Simulation summary

| Compound | Symmetry | Case | experiment | Theory | Remark | Result |
|---|---|---|---|---|---|---|
| InB3P4 | P-43m | - | - | AM05 | - | bulk modulus K 122 GPa |
| zirconium titanium oxide (ZrTi₃O₈) | P2/m | -1.5% equibiaxial strain in (100) | - | PBEsol | - | hole effective mass mh* harmonically averaged over directions 2.798 m0 |
| C1b NiMnSb | - | - | ordered moment 3.85 μB (half-Heusler, for Mn, spin moment only, XMCD sum rules) | r2SCAN | - | D(E) averaged from about 0.2 eV below to about 0.2 eV above EF 0.290 states/eV per atom; mean Fermi velocity ⟨vF⟩ 7.716 10⁵ m/s; spin polarisation in the vicinity of the Fermi level 56.49 %; largest single-site spin moment (m_max) 3.880 Bohr magnetons |
| CoNi2CuAl4 | Pmmm | -1.5% uniaxial strain along [001] | - | PBEsol | - | distance from cobalt to the furthest atom in its first coordination sphere 2.475 Å |
| barium copper oxide (BaCu₃O₄) | Cmmm | - | - | LDA | - | calculated band-gap energy 0.0 eV |
| WTaSiN | Pmm2 | - | - | SevenNet-0 (machine-learned potential) | doubtful: it relaxed to a cell whose proportions differ from the given one's by over 8% | cell volume per atom 14 Å^3/atom |
| KLiTa2O6 | R3 | +1% uniaxial strain along [0001] | - | PBE | doubtful | hole effective mass mh* harmonically averaged over directions 1.847 m0 |
| strontium calcium ruthenium oxide (SrCaRu₂O₆) | P4/mmm | at 4 GPa | - | PBEsol | - | spin polarisation in the vicinity of the Fermi level 9.25 % |
| molybdenum mononitride | P6₃/mmc | +1.5% equibiaxial strain in (0001) | - | PET-OMat-S (machine-learned potential) | - | E_strain 9.422 meV atom⁻¹; average in-plane stress (tensile positive) 9.733 GPa |
| Nb₃CN₂ | C2/m | -0.75% equibiaxial strain in (001) | - | PBE | - | D(E) averaged from about 0.4 eV below to about 0.4 eV above EF 0.429 states/eV per atom; E_strain 2.206 meV atom⁻¹; average in-plane stress (tensile positive) -4.259 GPa |
| rubidium fluoride | Fm3̄m | -1% uniaxial strain parallel to [110] | unstrained RbF (NaCl structure, Fm-3m): band gap 10.3 eV | rSCAN | - | calculated band-gap energy 6.6 eV |
| Fe₅Pt₃Ni₂ intermetallic | P4/mmm | - | - | PBEsol | - | unit cell dimension a 2.632 Å; c 17.96 Å; theoretical density 13.11 g/cm³; average nearest-neighbor distance 2.558 Å |
| AuIn₂Sn₂ intermetallic | Aea2 | +4.5% equibiaxial strain in (001) | - | PW91 | - | D(E) averaged from about 0.2 eV below to about 0.2 eV above EF 0.384 states/eV per atom |
| BaPbZrSnO₆ | Pmm2 | - | - | r2SCAN | - | hole effective mass mh* harmonically averaged over directions 0.717 m0 |
| sodium gold selenide (NaAuSe) | P4/nmm | - | - | LAK | doubtful: the cell isn't fully relaxed | cell volume per atom 22 Å^3/atom |
| AgInSTe | R3m | - | - | SCAN | - | D(E) averaged from about 0.2 eV below to about 0.2 eV above EF 0.316 states/eV per atom; mean Fermi velocity ⟨vF⟩ 5.468 10⁵ m/s |
| GeSi3O8 | C2/m | at 4 GPa | - | PET-MAD-S 1.6 (machine-learned potential) | - | cell volume per atom 8 Å^3/atom |
| RuNiAl3 | I4mm | - | - | SevenNet-l3i5 (machine-learned potential) | - | shear modulus (VRH average) 41.27 GPa; Young's modulus (Voigt–Reuss–Hill average) 113.0 GPa; elastic stiffness coefficient c11 179.6 GPa; elastic stiffness coefficient c12 133.6 GPa; elastic stiffness coefficient c13 117.2 GPa; elastic stiffness coefficient c33 193.3 GPa |
| Cd₂SSe | R3m | - | - | revTPSS | - | calculated band-gap energy 0.7 eV |
| lead chloride | - | freestanding sheet, ε_biax = +4.5% in plane | - | WC | - | calculated band-gap energy 2.9 eV |
| Tl₃ClBr₂ | P6̄m2 | - | - | r2SCAN | - | cell volume per atom 36 Å^3/atom |
| AuAg2Cu2In7 | P2 | -1% biaxial strain in the (001) plane | - | MACE-MPA-0 (machine-learned potential) | - | cell volume per atom 21 Å^3/atom |
| Cd₂PbGeAs₄ | I4̄ | - | - | WC | - | heat of formation 0.0 eV per atom |
| sodium platinum manganese oxide (Na₃PtMnO₄) | Cmcm | - | - | PBE+U | - | largest single-site spin moment (m_max) 3.770 Bohr magnetons |
| indium gallium arsenide (InGa₂As₃) | I4̄m2 | -0.8% equibiaxial strain in (001) | - | CHGNet 0.3.0 (machine-learned potential) | without LO-TO splitting | highest optical phonon frequency at Γ 179 cm⁻¹ |
| tantalum niobium tungsten sulfide (TaNbW₂S₈) | P1 | biaxially strained by -3% in the (100) plane, cell otherwise fixed | - | r2SCAN+D3(BJ) | - | E_strain 32.48 meV atom⁻¹; average in-plane stress (tensile positive) -9.539 GPa |
| ZrTiSiGe | Pm | +1.5% biaxial strain in the (001) plane, other dimensions held | - | PBEsol | - | average nearest-neighbor distance 2.609 Å; shortest Zr nearest-neighbour distance 2.690 Å; distance from zirconium to the furthest atom in its first coordination sphere 2.929 Å |
| CuPt-ordered InGaSb₂ | - | - | - | PBEsol | - | E − E(P3m1) -10.54 meV atom⁻¹ |
| strontium hafnium lead oxide (Sr₂HfPbO₆) | P4/mmm | - | - | PBEsol | - | theoretical density 7.588 g/cm³; average nearest-neighbor distance 2.230 Å; unit cell dimension a 4.162 Å; c 8.299 Å; ⟨dNN⟩ (Hf site, 6-fold coordination) 2.061 Å |
| copper nickel selenide (CuNiSe₂) | P3m1 | - | - | LDA | doubtful: it includes the strain energy of another functional's geometry | heat of formation 0.0 eV per atom |
| gallium phosphate | I4̄ | - | GaPO4 (P3121): volume 12.74 Å³/atom (293 K, diffraction) | LDA | - | cell volume per atom 14 Å^3/atom |
| sodium zirconium fluoride (Na₃ZrF₈) | Cmcm | - | - | SevenNet-l3i5+D3(BJ) (machine-learned potential) | - | shear modulus (VRH average) 13.75 GPa; Young's modulus (Voigt–Reuss–Hill average) 35.75 GPa; Poisson's ratio (Voigt–Reuss–Hill average) 0.300; isotropic aggregate VP 4.174 km/s; polycrystalline transverse sound velocity 2.232 km/s; Debye temperature (elastic) 296.7 K |